| formula | symmetry | case | method | volume [Å³/atom] | lab value |
|---|---|---|---|---|---|
| Mg$_2$La$_4$TlGaN$_2$ | I4/mmm, no. 139 | - | r²SCAN | 23.4 | - |
| GdPb$_3$ | R$\bar{3}$m, no. 166 | - | GGA-PBEsol | 27.9 | GdPb3 (Pm-3m): volume = 28.13 Å³/atom (diffraction) |
| cadmium monoxide | Fm$\bar{3}$m, no. 225 | -1.6% uniaxial strain along [001] | r2SCAN+D3(BJ) | 12.8 | unstrained CdO (Fm-3m): volume = 12.95 Å³/atom (diffraction) |
| Sc$_2$NiAs | Amm2, no. 38 | -1% biaxial strain in the (001) plane | HSE | 17.4 | - |
| NaH2N | P-421m | - | rVV10 | 9.8 | NaH2N (Fddd): volume = 11.79 Å³/atom (diffraction) |
| rhombohedral BiFeO3 | R3c | +1% biaxial strain in the (10-10) plane | GGA-PBEsol | 12.2 | unstrained BiFeO3 (R3c): volume = 12.46 Å³/atom (298 K, diffraction) |
| Ge3Si | R-3m | - | GFN1-xTB (tight binding) | 23.7 | - |
| Ga$_5$AlP$_4$As$_2$ | P3m1, no. 156 | +1% uniaxial strain along [11-20] | HSE | 21.7 | - |
| LiSi$_2$P$_3$ | Imm2, no. 44 | - | PET-MAD-S 1.6 (machine-learned potential) | 19.1 | - |
| zinc carbodiimide | R$\bar{3}$m, no. 166 | -1.6% biaxial strain in the (11-20) plane | GGA-PBEsol | 10.3 | unstrained ZnCN2 (I-42d): volume = 13.16 Å³/atom (293 K, diffraction) |
| MgHg$_2$ZnSe$_4$ | R3m, no. 160 | - | r²SCAN | 26.9 | - |
| Y2ZnAl | Amm2 | - | r2SCAN+SOC | 24.2 | - |